First-principles data

Cl-terminated Si(100)-(2×1), one Cl per dimer atom, etch step (*Si)2(*SiCl)GeCl + HCl(g) → (*Si)2GeCl2 + *SiHCl (HCl breaking the Ge-Si dimer bond; Ge in place of the reacting Si atom), 1.18 nm² cell by transition-state theory on r2SCAN+rVV10 (remark: this method missed its lab check on barriers; a lower path may exist) → log10 of the rate per vacant site in s⁻¹ for barrier crossing from the gas phase, 1 Torr and 25 °C -26.2, log10 of the rate per vacant site in s⁻¹ for barrier crossing from the gas phase, 1 Torr and 250 °C -13.6, log10 of the rate per vacant site in s⁻¹ for barrier crossing from the gas phase, 1 Torr and 600 °C -6.8, log10 k_ads→TS (s⁻¹) at 25 °C, adsorbed state as reactant -19.7, log10 k_ads→TS (s⁻¹) at 250 °C, adsorbed state as reactant -6.2
[WO2(C6H4O2)(OH)(H2O)]- (solvent: water), distorted octahedral, singlet, ligand bound by 2 phenolic O; ligand, in any protonation state: catecholate by ωB97M-V/SMD//B3LYP-D4 with no outer waters → W partial atomic charge (IAO) 2.04 e, intrinsic atomic orbital charge on the catecholate ligand -1.16 e, hydroxide ligand IAO charge -0.44 e, average net charge per oxo ligand from IAO population analysis -0.77 e, OH2 ligand group charge from intrinsic atomic orbital analysis 0.10 e, IAO charge on the most positive H 0.426 e
monoclinic HfO2, iron substituting for hafnium (FeHf), charge 0, spin 2, about C1 symmetry, nucleus: O with 1 Fe at 2.06 Å and 3 Hf at 2.17 to 2.42 Å, 2.06 Å from the atom with the most spin by HSE06 hybrid DFT (remark: the ground state is unsure) → p-projected spin magnetization within the atom's PAW sphere -0.005 electrons
ZrCp(NMe2)3 adsorbed on amorphous SiO2 with 4.1 OH per nm², coverage 0.69 per nm², reacted: ZrC11H24N3 (with H from the surface, on O) by r2SCAN+rVV10 (remark: this method missed its lab check; one small patch, and a learned potential made the glass; the surface is metastable, as it has a lower form; other products may be lower) → reactive adsorption energy from the gas (negative if exothermic) -2.26 eV
(100)-oriented CoO with a clean surface, ligand transfer O* + SF4 → O-SF3* + F*, which hands F to a top Co atom (originally bonded to 5 O), 1.42 nm² cell by RPBE//r2SCAN+rVV10 (remark: not checked against measurements) → energy of the product relative to the separated reactants -0.32 eV, ΔE_rxn (separated reactants → product, most favourable site found) -0.66 eV
wurtzite Al0.75Sc0.25N with La on 8.33% of the cation sites, (0001) film at -2% biaxial strain, one quasi-random Al32Sc12La4N48 cell, lowest unconstrained path found for polarization reversal in 48 formula units by DFT (PBEsol) (remark: not checked against measurements) → ferroelectric switching barrier 57.1 meV per formula unit
single Pd adatom on a pseudomorphic Pd monolayer on Ru(0001) by r2SCAN+rVV10 (remark: this method missed its lab check on metal adatoms; the added element's arrangement is assumed) → adsorption energy referenced to the isolated gas-phase atom (negative if bound) -3.124 eV
the reaction AlF* + H* → Al* + HF* on Al-terminated RuAl(100) by r2SCAN+rVV10//rev-vdW-DF2 (remark: the same calculation in rev-vdW-DF2 missed its lab check; a lower path, on which other bonds change too, may exist; a lower minimum lies just before the saddle) → energy barrier measured from the isolated adsorbed reactants 2.49 eV
HCl at the clean hexagonal La2O3(0001) surface, coverage 0.83 per nm², reacted: split into Cl (on La) and H (on O), 1 Cl-H bond opened by HSE06-D3//r2SCAN+rVV10 (remark: not checked against measurements; other products may be lower) → reactive adsorption energy from the gas (negative if exothermic) -2.11 eV
amorphous InGaZnO4 (cooled at 3 K/ps), O atom (neighbours Zn at 1.99 Å (which has 4 O), In at 2.17 Å (6 O), In at 2.25 Å (6 O), In at 2.27 Å (6 O); 2.47 Å from the defect) at interstitial H (charge 0; as H on metal; nearest metals Zn at 1.8 Å, Zn at 1.9 Å, In at 2.5 Å, Ga at 2.8 Å and Zn at 3.4 Å) by HSE06 on r2SCAN geometries (remark: a learned potential made the glass; the structure isn't a minimum in HSE06; this form is never the stable one in HSE06) → integrated s spin density within the atom's PAW sphere 0.003 electrons, p-projected spin density integrated over the atomic PAW sphere 0.070 electrons
H⁺ release from aqueous [Co(NO3)(H2O)5]⁺ to form dissolved [Co(NO3)(OH)(H2O)4], ligand, in any protonation state: nitrate by r2SCAN-D4/SMD//B3LYP-D4 with 12 explicit outer waters (remark: the same calculation in ωB97M-V/SMD missed its lab check; the method's mean absolute error on like measurements is 2.6 log units) → pK_a at 25 °C 4.9
gas-phase ion-pair formation e⁻ + SnF4(thf) → SnF3(thf)⁺ + F⁻ + e⁻, thf: tetrahydrofuran by r2SCAN-D4//ωB97X-D3(BJ) (remark: not checked against measurements) → reaction threshold energy from thermochemistry at 0 K 8.95 eV
cubic InHfCu2 [#225], averaged over orientations, single crystal with fully diffuse surfaces by r2SCAN+SOC + a Boltzmann size-effect model (remark: not checked against measurements; its bulk resistivity comes from a calculation that missed its lab check) → film resistivity ρ at t = 5 nm, T = 295 K 25.3 μΩ cm, film resistivity ρ at t = 10 nm, T = 295 K 19.2 μΩ cm, film resistivity ρ at t = 20 nm, T = 295 K 16.0 μΩ cm, film resistivity ρ at t = 50 nm, T = 295 K 14.1 μΩ cm
hexagonal SnRhZr [#190] by r2SCAN meta-GGA → cell length a 7.353 Å, c lattice constant 7.300 Å [expt.: a = 7.342, c = 7.218 Å (X-ray diffraction)]
cleavage of one Cl atom from adsorbed CH3Cl to form CH3* and Cl* on the Sc/Si termination of ScSi(010) (axes chosen so that c < a < b) by harmonic transition-state theory on RPBE//rev-vdW-DF2 (remark: the program warned about an electronic state) → log10 k_fwd (s⁻¹) at 200 °C 10.3, log10 k_fwd (s⁻¹) at 300 °C 10.7, log10 k_fwd (s⁻¹) at 400 °C 10.9, base-10 logarithm of the per-site reverse rate constant in s⁻¹ at 300 °C and unit coverages -12.2
rocksalt TiC [#225], boron substituting for carbon (BC) by DFT (PBEsol) (remark: not checked against measurements) → V_rel 2.2 Å³, formation energy sensitivity to equibiaxial tensile strain in the (001) plane, ∂E_form/∂ε -58 meV/%, formation energy change per unit tensile strain under [100] uniaxial stress -24 meV/%